{"formula": "Hg2TiSe2S2", "sg": "Fmm2", "xc": "PET-OMat-S (machine-learned potential)", "remark": "without LO-TO splitting", "highest zone-center phonon frequency [cm⁻¹]": 391}
{"formula": "Ag3TiF7", "sg": "R3m", "case": "under uniaxial strain of +2% in the [11-20] direction", "xc": "r2SCAN", "remark": "without LO-TO splitting", "highest zone-center phonon frequency [cm⁻¹]": 547}
{"formula": "NH4At", "sg": "Imm2", "case": "biaxial ε_∥ = -1%, (001) plane", "xc": "PBEsol", "remark": "without LO-TO splitting", "highest zone-center phonon frequency [cm⁻¹]": 3251}
{"formula": "Rb2CN2", "sg": "C2/m", "xc": "PET-MAD-S 1.6 (machine-learned potential)", "remark": "without LO-TO splitting", "highest zone-center phonon frequency [cm⁻¹]": 1955}
{"formula": "CsGeI3", "sg": "R3m", "xc": "r2SCAN", "remark": "without LO-TO splitting", "highest zone-center phonon frequency [cm⁻¹]": 143}
{"formula": "Sc4Co", "sg": "I4/m", "case": "+1% biaxial strain in the (100) plane", "xc": "r2SCAN", "remark": "without LO-TO splitting", "highest zone-center phonon frequency [cm⁻¹]": 234}
{"formula": "MnCuF6", "sg": "R-3", "case": "in the MnAgF6 lattice", "xc": "r2SCAN", "remark": "without LO-TO splitting", "highest zone-center phonon frequency [cm⁻¹]": 588}
{"formula": "CdTi2Mo", "sg": "P4/mmm", "xc": "PBEsol", "remark": "without LO-TO splitting", "highest zone-center phonon frequency [cm⁻¹]": 274}
{"formula": "InBPAs", "sg": "Pmm2", "xc": "PBEsol", "remark": "without LO-TO splitting", "highest zone-center phonon frequency [cm⁻¹]": 602}
{"formula": "MnSnN2", "sg": "I-42d", "case": "in the ZnSnN2 lattice", "xc": "PBEsol", "remark": "without LO-TO splitting", "highest zone-center phonon frequency [cm⁻¹]": 600}
{"formula": "SrCu2O2", "sg": "I41/amd", "case": "under uniaxial strain of +1% in the [001] direction", "xc": "r2SCAN", "remark": "without LO-TO splitting", "highest zone-center phonon frequency [cm⁻¹]": 606}
{"formula": "Mg2Si2GeO8", "sg": "C2", "xc": "rigid-ion Morse (force field)", "remark": "without LO-TO splitting", "highest zone-center phonon frequency [cm⁻¹]": 938}
{"formula": "Ag5Cu3", "sg": "P4/mmm", "case": "under uniaxial strain of -0.75% in the [110] direction", "xc": "r2SCAN", "remark": "without LO-TO splitting", "highest zone-center phonon frequency [cm⁻¹]": 222}
{"formula": "TeCl3", "sg": "Cm", "case": "P = 6 GPa", "xc": "LDA", "remark": "without LO-TO splitting", "highest zone-center phonon frequency [cm⁻¹]": 326}
{"formula": "W3MoS3Se5", "sg": "P3m1", "xc": "PET-OMAD-S+D3(BJ) (machine-learned potential)", "remark": "without LO-TO splitting", "highest zone-center phonon frequency [cm⁻¹]": 421}
{"formula": "15R-SiC", "case": "P = 5 GPa", "xc": "r2SCAN", "remark": "without LO-TO splitting", "highest zone-center phonon frequency [cm⁻¹]": 967, "expt.": "SiC (15R, R3m) at ambient pressure: highest zone-centre phonon = 965 cm⁻¹ (Raman)"}
{"formula": "Pd3CuIn2", "sg": "P4/mmm", "xc": "MACE-MPA-0 (machine-learned potential)", "remark": "without LO-TO splitting", "highest zone-center phonon frequency [cm⁻¹]": 169}
{"formula": "FrAg4Br5", "sg": "Immm", "xc": "PET-MAD-S 1.6 (machine-learned potential)", "remark": "without LO-TO splitting", "highest zone-center phonon frequency [cm⁻¹]": 152}
{"formula": "Rb2PdF5", "sg": "P4/mmm", "case": "P = 7.5 GPa", "xc": "r2SCAN", "remark": "without LO-TO splitting", "highest zone-center phonon frequency [cm⁻¹]": 590}
{"formula": "NiCu3", "sg": "Pmmm", "xc": "PET-OMAD-S (machine-learned potential)", "remark": "without LO-TO splitting", "highest zone-center phonon frequency [cm⁻¹]": 269}
{"formula": "CsCl-type RbI", "sg": "Pm-3m", "xc": "PBEsol", "remark": "without LO-TO splitting", "highest zone-center phonon frequency [cm⁻¹]": 62, "expt.": "RbI (Fm-3m): highest zone-centre phonon = 76 cm⁻¹ (film, far-infrared transmission)"}
{"formula": "SrPbTi2SnO8", "sg": "Cm", "xc": "r2SCAN", "remark": "without LO-TO splitting", "highest zone-center phonon frequency [cm⁻¹]": 667}
{"formula": "chalcopyrite ZnGeAs2", "case": "biaxial ε_∥ = +3.6%, (001) plane", "xc": "PET-OMAD-S (machine-learned potential)", "remark": "without LO-TO splitting", "highest zone-center phonon frequency [cm⁻¹]": 256, "expt.": "unstrained ZnGeAs2 (I-42d): highest zone-centre phonon = 276 cm⁻¹ (room-temperature micro-Raman)"}
{"formula": "LiHfRhSi", "sg": "F-43m", "xc": "PBEsol", "remark": "without LO-TO splitting", "highest zone-center phonon frequency [cm⁻¹]": 436}